First-principles data

## rutile SnO2 [P4_2/mnm], biaxially strained by +1% in the (001) plane
PBE+D3(BJ) results
remark: without LO-TO splitting
highest zone-center phonon frequency: 689 cm⁻¹
experiment: unstrained SnO2 (rutile, P42/mnm): highest zone-centre phonon = 776 cm⁻¹ (B2g Raman)

## rhombohedral ordered Mg0.5Zn0.5O [R-3m], biaxially strained by +2.4% in the (0001) plane
DFT (PBEsol) results
remark: without LO-TO splitting
highest zone-center phonon frequency: 513 cm⁻¹

## rhombohedral Al2AsBi [R3m]
DFT (LDA) results
remark: without LO-TO splitting
highest zone-center phonon frequency: 352 cm⁻¹

## half-Heusler TiPtSn [F-43m], biaxially strained by -3% in the (001) plane
DFT (PBEsol) results
remark: without LO-TO splitting
highest zone-center phonon frequency: 241 cm⁻¹

## hexagonal close-packed Ru
CHGNet 0.3.0 (machine-learned potential) results
remark: without LO-TO splitting
highest zone-center phonon frequency: 100 cm⁻¹

## SnBi5 [P-62m]
MACE-MPA-0 (machine-learned potential) results
remark: without LO-TO splitting
highest zone-center phonon frequency: 62 cm⁻¹

## monoclinic InS [C2/m], biaxially strained by +1% in the (010) plane
DFT (LDA) results
remark: without LO-TO splitting
highest zone-center phonon frequency: 292 cm⁻¹
experiment: unstrained InS (Pnnm): highest zone-centre phonon = 317.6 cm⁻¹ (single crystal, 300 K, Raman scattering)

## Li2CdPb [Fm-3m]
MACE-MPA-0 (machine-learned potential) results
remark: without LO-TO splitting
highest zone-center phonon frequency: 262 cm⁻¹

## orthorhombic ordered GeZr0.5Hf0.5O3 [Pmm2]
SevenNet-0 (machine-learned potential) results
remark: without LO-TO splitting
highest zone-center phonon frequency: 735 cm⁻¹

## orthorhombic TaTiMo2 [Cmm2]
MACE-MPA-0 (machine-learned potential) results
remark: without LO-TO splitting
highest zone-center phonon frequency: 211 cm⁻¹

## monoclinic ordered Sc0.4In0.4Ga0.2N [Cm]
PET-OMat-S+D3(BJ) (machine-learned potential) results
remark: without LO-TO splitting
highest zone-center phonon frequency: 593 cm⁻¹

## trigonal InGaAlN3 [P3m1]
PET-OMat-S (machine-learned potential) results
remark: without LO-TO splitting
highest zone-center phonon frequency: 742 cm⁻¹

## tetragonal ordered Sn0.5Ge0.5 [I-4m2]
DFT (PBEsol) results
remark: without LO-TO splitting
highest zone-center phonon frequency: 238 cm⁻¹

## hexagonal Cu6MgO4 [P6_3mc]
rigid-ion Morse (force field) results
remark: doubtful: it relaxed to a cell whose proportions differ from the given one's by over 8%; without LO-TO splitting
highest zone-center phonon frequency: 844 cm⁻¹

## Hg8S4Te3Se [P3m1]
Stillinger-Weber (force field) results
remark: without LO-TO splitting
highest zone-center phonon frequency: 331 cm⁻¹

## 3C-SiC, biaxially strained by +3% in the (110) plane
DFT (PBEsol) results
remark: without LO-TO splitting
highest zone-center phonon frequency: 763 cm⁻¹
experiment: unstrained SiC (3C (zinc blende), F-43m): highest zone-centre phonon = 797.5 cm⁻¹ (292 K, FTIR reflectance)

## orthorhombic BaSrTiSnO6 [Pmmm], pressure: 7.5 GPa
rigid-ion Morse (force field) results
remark: without LO-TO splitting
highest zone-center phonon frequency: 808 cm⁻¹

## monoclinic ordered HgS0.25Se0.25Te0.5 [Pm]
Stillinger-Weber (force field) results
remark: without LO-TO splitting
highest zone-center phonon frequency: 320 cm⁻¹

## Pb2ZrRuO6 [I4mm]
SevenNet-l3i5 (machine-learned potential) results
remark: without LO-TO splitting
highest zone-center phonon frequency: 822 cm⁻¹

## CuAu-ordered CuInSe2, +2% biaxial (001) strain at constant perpendicular cell length
DFT (r2SCAN) results
remark: without LO-TO splitting
highest zone-center phonon frequency: 195 cm⁻¹
experiment: unstrained CuInSe2 (I-42d): highest zone-centre phonon = 212 cm⁻¹ (unpolarised far-infrared reflectivity)

## trigonal B6PSb5 [P3m1]
DFT (LDA) results
remark: without LO-TO splitting
highest zone-center phonon frequency: 748 cm⁻¹

## wurtzite ZnTe, biaxially strained by +1% in the (0001) plane
DFT (PBE) results
remark: without LO-TO splitting
highest zone-center phonon frequency: 167 cm⁻¹
experiment: unstrained ZnTe (zinc blende, F-43m): highest zone-centre phonon = 177 cm⁻¹ (single crystal, 300 K, off-resonance Raman)

## orthorhombic VTaO4 [Cmc2_1]
PET-OMat-S (machine-learned potential) results
remark: without LO-TO splitting
highest zone-center phonon frequency: 959 cm⁻¹

## Pb3Si7 [I-4m2]
PET-OMat-S (machine-learned potential) results
remark: without LO-TO splitting
highest zone-center phonon frequency: 491 cm⁻¹

## tetragonal PbSnF2Cl2 [P4mm]
PET-MAD-S 1.6 (machine-learned potential) results
remark: without LO-TO splitting
highest zone-center phonon frequency: 287 cm⁻¹

## rhombohedral Al2NP [R3m], biaxially strained by +1% in the (0001) plane
PET-OMat-S+D3(BJ) (machine-learned potential) results
remark: without LO-TO splitting
highest zone-center phonon frequency: 645 cm⁻¹

## rhombohedral ordered AlP0.5Sb0.5 [R3m], +2% biaxial (0001) strain at constant perpendicular cell length
DFT (PBE) results
remark: without LO-TO splitting
highest zone-center phonon frequency: 396 cm⁻¹

## MoReS4, 2D sheet, strained +0.8% along both in-plane axes
DFT (PBE) results
remark: without LO-TO splitting
highest zone-center phonon frequency: 409 cm⁻¹

## trigonal HfZrRuN3 [P-3m1]
MACE-MPA-0 (machine-learned potential) results
remark: without LO-TO splitting
highest zone-center phonon frequency: 440 cm⁻¹

## hexagonal InScO3 [P6_3/mmc]
DFT (PBEsol) results
remark: without LO-TO splitting
highest zone-center phonon frequency: 636 cm⁻¹

## monoclinic TiNbNO3 [P2_1]
MACE-MPA-0 (machine-learned potential) results
remark: without LO-TO splitting
highest zone-center phonon frequency: 709 cm⁻¹

## orthorhombic TaRuRhCo [Pmmm], uniaxial strain ε = -1.5% along [010]
PET-OMat-S (machine-learned potential) results
remark: without LO-TO splitting
highest zone-center phonon frequency: 224 cm⁻¹